Computed values

At the DFT-PBE level, Li3SrAlS4 [I222] shows a ΔE_f of -1.4 eV/atom.

At the DFT-PBE level, Ni3Pt2Be2 [I4/mmm] shows a computed band gap of 0.0 eV.

According to DFT-PBE, AgAuCd2 [Fm-3m] has a crystallographic density D_x of 11.35 g/cm3, a decomposition energy (negative if stable) of -1 meV per atom, a cohesion energy of 1.91 eV/atom and a density of states at the Fermi level of 0.26 per eV per atom.

At the DD-RSH-CAM with spin-orbit coupling level, BeAg₂Cl₄ [Fd3̄m] shows a computed smallest vertical gap relative to the band gap E_g, both from DD-RSH-CAM of 0.00 eV.

At the a hybrid's calculation of manganese's light (HSE06 ΔSCF on r2SCAN+U's structure, scaled to measurement) level, InLiTe₂O₈ [C2/c] (ion: Mn4+) shows a Mn⁴⁺ ²E emission energy of 1.85 eV.

According to DFT (r2SCAN), the (112) surface of CuAcSi₃ [I4mm] has a surface formation energy of 0.8 J m⁻².

According to r2SCAN+rVV10, PtBaRaCs [P3m1] has a maximum magnetic moment on an individual atom of 0.08 μ_B, a magnetisation μ_0M of 0.02 T, an absolute value of the spin polarization at E_F of 23 % and a lowest energy among non-FM spin configurations, referenced to FM of 4.3 meV per magnetic atom.

According to r2SCAN+rVV10, the (001) surface of NiTi2Te4 [C2/m] (another cut) has a surface formation energy of 0.5 J m⁻².

According to DD-r2SCANH with spin-orbit coupling, Cs2LiScBr6 [R-3m] has a computed band gap of 5.8 eV.

At the RPBE level, the (100) surface of TcW₃GeAs₅ [Cm] shows a RPBE adsorption energy of H of -0.39 eV, a RPBE adsorption energy of S of -1.17 eV and a RPBE adsorption energy of H relative to that of S of 0.78 eV.

According to DFT-PBE, full-Heusler Ga₂IrLi has a cell volume per atom of 14 Å³ per atom. In experiments on it, the volume is 13.53 Å³/atom (diffraction).

According to DFT (r2SCAN), Ru₂NpSi₂ [I4/mmm] has a ΔE_f of -0.9 eV/atom.

At the r2SCAN+rVV10 level, PbBiReO7 [R-3] shows a cell volume per atom of 16 Å³ per atom.

At the DD-r2SCANH with spin-orbit coupling level, wolframite-type TaGaO₄ shows an offset of the lowest direct gap above the band gap computed with DD-r²SCANH of 0.20 eV.

According to DFT (r2SCAN), NbNaO₂ [P6₃/mmc] has an area-weighted mean surface energy from the Wulff construction of 1.49 J m⁻², a Wulff area fraction of the main facet family of 36 %, a particle flatness (Wulff model) of 1.29, an elongation of the equilibrium crystal habit of 1, a sphericity Ψ of the equilibrium particle shape of 0.88 and a formation energy of a 5 nm nanoparticle of -2.329 eV/atom.

At the DFT-PBE level, TlTe [Fm3̄m] shows a crystallographic density D_x of 8.22 g/cm3, a decomposition energy (negative if stable) of 81 meV per atom, a cohesion energy of 2.37 eV/atom and a density of states at the Fermi level of 0.58 per eV per atom. In experiments on TlTe (tetragonal, I4/mcm), the density is 8.42 g/cm³.

According to r2SCAN+rVV10, PbFCl-type CaBrF [P4/nmm] has a crystallographic density D_x of 3.89 g/cm3, a decomposition energy (negative if stable) of -45 meV per atom and a cohesion energy of 4.86 eV/atom.

At the r2SCAN+D4 level, ThOSe [P4/nmm] shows a crystallographic density D_x of 9.50 g/cm3 and a decomposition energy (negative if stable) of -103 meV per atom. Experimentally, it has a density of 9.49 g/cm³ (PbFCl type, X-ray density, X-ray diffraction).

According to r2SCAN+rVV10, Sr₂P₂O₇ [C2/c] has a ΔE_f of -3.1 eV/atom.

At the DFT (r2SCAN) level, Mg₄NdCa₂Ge₄ [Immm] shows a ΔE_f of -0.6 eV/atom.

At the DFT (r2SCAN) level, HfScCa₂Sb₂ [P4̄m2] shows a cell volume per atom of 27 Å³ per atom.

At the DFT (r2SCAN) level, Gd₂CCl [R3̄m] (remark: the magnetic order is undecided) shows a magnetization M of 3.7 μ_B/atom.

At the rev-vdW-DF2 level, AgTl₂PS₄ [C222] shows a crystallographic density D_x of 5.95 g/cm3 and a decomposition energy (negative if stable) of 23 meV per atom.

At the r2SCAN+rVV10 level, ScTlS₂ [R3̄m] shows a cell volume per atom of 23 Å³ per atom.